Simulation summary

Compound & Space group & System & Functional & Remark & Result & experiment \\
\hline
In$_2$Al$_2$PBi$_3$ & P$\bar{4}$m2, #115 & - & LDA & - & formation energy 0.03 eV atom⁻¹ & - \\
HfSnGe$_2$O$_8$ & C2/m, #12 & - & HSE06 & - & calculated energy band gap 3.73 eV & - \\
MgAg$_2$SiS$_4$ & I$\bar{4}$2m, #121 & - & LDA & - & formation energy -0.73 eV atom⁻¹ & - \\
Pb$_3$CdTe$_4$ & P4/mmm, #123 & - & r2SCAN+rVV10 & doubtful: it includes the strain energy of another functional's geometry & formation energy -0.45 eV atom⁻¹ & - \\
Co$_3$PtN & Pm$\bar{3}$m, #221 & (001) in-plane biaxial strain of +2%, no out-of-plane cell relaxation & LDA & - & magnetic moment per atom 1.04 μ_B/atom & - \\
Y$_4$SbS$_3$ & I4/mmm, #139 & - & HSE06 & without LO-TO splitting & maximum zone-center phonon frequency (no LO-TO splitting) 310 cm-1 & - \\
GaAlB$_2$N$_4$ & Cm, #8 & -1.6% biaxial strain parallel to (100) & r2SCAN & - & average volume per atom 8.1 Å^3/atom & - \\
SrMgCd$_2$Zn$_2$ & P$\bar{3}$m1, #164 & - & HSE06 & - & density of electronic states g(E) within roughly 0.2 eV on either side of the Fermi level 0.384 states/eV per atom & - \\
Ba$_2$Cu$_2$HfSe$_3$S$_2$ & C2/m, #12 & - & HSE06 & doubtful: it includes the strain energy of another functional's geometry & energy relative to the composition-weighted average of Ba$_2$Cu$_2$HfS$_5$ and Ba$_2$Cu$_2$HfSe$_5$ in their C2/m forms 4.785 meV/atom & - \\
Mg$_2$HgZn$_2$S$_5$ & R3m, #160 & - & PET-OMat-S (machine-learned potential) & - & lowest zone-centre optic mode frequency (negative when imaginary) 27.78 cm-1 & - \\
Ge$_2$SiN$_4$ & Fd$\bar{3}$m, #227 & +1% biaxial strain parallel to (111) & PBEsol & - & energy difference ΔE with respect to the unstrained lattice 3.782 meV/atom; mean in-plane stress σ$_∥$ (positive = tensile) 6.327 GPa & - \\
NiCu & Pm$\bar{3}$m, #221 & using the PdCu cell parameters & LDA & - & density of electronic states g(E) within roughly 0.2 eV on either side of the Fermi level 1.895 states/eV per atom; average v$_F$ 1.641 10⁵ m/s; spin polarization around the Fermi energy -40.65 %; maximum spin magnetic moment on a single atom 0.175 μ_B & - \\
BeZn4S3Te2 & R3m & +1% biaxial strain in the (10-10) plane & PET-OMat-S (machine-learned potential) & - & average volume per atom 22.9 Å^3/atom & - \\
Hf$_3$Sb & Pm$\bar{3}$m, #221 & - & PET-OMat-S (machine-learned potential) & - & formation energy -0.23 eV atom⁻¹ & - \\
Zr$_4$Ag$_3$AuZn$_4$ & Imm2, #44 & - & r2SCAN & - & formation energy -0.26 eV atom⁻¹ & - \\
Pd$_2$CuAgSn$_8$ & I4/mmm, #139 & - & PBEsol & - & formation energy -0.21 eV atom⁻¹ & - \\
Li3N & Pm-3m & - & r2SCAN & - & calculated energy band gap 1.15 eV & Li3N (P6/mmm): band gap = 2.2 eV (300 K) \\
AgLiHgSiSe$_4$ & I$\bar{4}$, #82 & - & HSE06 & without LO-TO splitting & maximum zone-center phonon frequency (no LO-TO splitting) 431 cm-1 & - \\
Sn$_2$BiSbS$_5$ & R3m, #160 & - & SOGGA & doubtful: it includes the strain energy of another functional's geometry & formation energy -0.30 eV atom⁻¹ & - \\
Nb3GaC2 & P63/mmc & - & r2SCAN & - & density of electronic states g(E) within roughly 0.4 eV on either side of the Fermi level 0.288 states/eV per atom & - \\
Cd$_2$ZnS$_3$ & Imm2, #44 & - & HSE06@PBE & - & calculated energy band gap 2.32 eV & - \\
TaW$_2$Ti$_2$ & I4/mmm, #139 & - & MACE-MPA-0 (machine-learned potential) & - & lowest zone-centre optic mode frequency (negative when imaginary) 73.52 cm-1 & - \\
PtAlGe & F-43m & - & HSE06 & - & average volume per atom 17.3 Å^3/atom & - \\
fluorite CdF$_2$ & Fm$\bar{3}$m, #225 & under uniaxial strain of -0.75% in the [111] direction & PBEsol & without LO-TO splitting & maximum zone-center phonon frequency (no LO-TO splitting) 306 cm-1 & unstrained CdF2 (Fm-3m): highest zone-centre phonon = 315 cm⁻¹ (300 K, Raman scattering) \\